| formula | symmetry | system | theory | remark | result | measured |
|---|---|---|---|---|---|---|
| Ta2TiC3 | Pmmm | N substituting for C (site 2 of 4), 16.7% N | r²SCAN | - | lattice constant a 3.120 Å; lattice constant b 4.400 Å; lattice constant c 9.378 Å; mean distance from the doped site to its 6 nearest neighbours 2.233 Å; change in volume per atom -0.737 % | - |
| tetragonal KSrBi | No. 129 | - | r²SCAN | - | lattice constant a 5.687 Å; lattice constant c 8.555 Å; density 4.029 g/cm³; mean distance to the nearest neighbour 3.427 Å; mean distance from Sr to its 4 nearest neighbours 3.373 Å | - |
| cinnabar cadmium telluride | - | Cd-site Nb (Nb_Cd), 1 in 12 | PBEsol | - | lattice constant a 4.517 Å; lattice constant c 10.27 Å; mean distance from the doped site to its 4 nearest neighbours 2.737 Å; change in volume per atom -0.157 % | - |
| ilmenite-type zinc metastannate | - | - | r²SCAN | - | lattice constant a 5.299 Å; lattice constant c 14.06 Å | a = 5.284, c = 14.091 Å (powder, X-ray diffraction) |
| cubic LaCu4Ga | No. 216 | Cu-site Au (Au_Cu), 1 in 16 | r²SCAN | - | lattice constant a 7.286 Å; mean distance from the doped site to its 6 nearest neighbours 2.670 Å; change in volume per atom 2.189 % | - |
| Cu3Au-type MnNi3 | - | Mn-site Pb (Pb_Mn), 1 in 8 | r²SCAN | - | lattice constant a 3.578 Å; mean distance from the doped site to its 12 nearest neighbours 2.608 Å; change in volume per atom 2.503 % | - |
| MgHfAs2 | R-3m | - | PBEsol | - | lattice constant a 3.805 Å; lattice constant c 19.19 Å; density 7.300 g/cm³; mean distance to the nearest neighbour 2.708 Å; shortest distance between two atoms 2.698 Å | - |
| TaNbCN | P63mc | - | r²SCAN | - | lattice constant a 3.125 Å; lattice constant c 10.56 Å | - |
| orthorhombic Sr4AuZn3 | No. 25 | - | r²SCAN | - | lattice constant a 4.576 Å; lattice constant b 4.585 Å; lattice constant c 11.76 Å | - |
| hexagonal MnNi6Sb | No. 187 | - | PBEsol | not the ground state | lattice constant a 5.102 Å; lattice constant c 4.131 Å | - |
| hexagonal HfRhAs | No. 189 | - | r²SCAN | - | lattice constant a 6.667 Å; lattice constant c 3.808 Å; density 12.11 g/cm³; mean distance to the nearest neighbour 2.579 Å; shortest distance between two atoms 2.492 Å | - |
| hexagonal CoWP2 | No. 194 | - | r²SCAN | - | lattice constant a 3.291 Å; lattice constant c 11.15 Å; density 9.677 g/cm³; mean distance to the nearest neighbour 2.307 Å; shortest distance between two atoms 2.254 Å | - |